Calculated properties

Experimentally, BaF2 (Fm-3m) has a band gap of 10.5 eV. fluorite-type BaF2 was studied in hybrid DFT (HSE06), where its calculated energy band gap equals 8.8 eV.
Sc6PtCl10 (No. 2) was studied in HSEsol, where its calculated energy band gap equals 1.3 eV.
Within hybrid DFT (HSE06), CdCsAs (No. 194) is found to have a calculated energy band gap of 0.5 eV.
Within r2SCAN+rVV10, Cu3Lu3Sb4 (No. 220) is found to have a calculated energy band gap of 0.5 eV.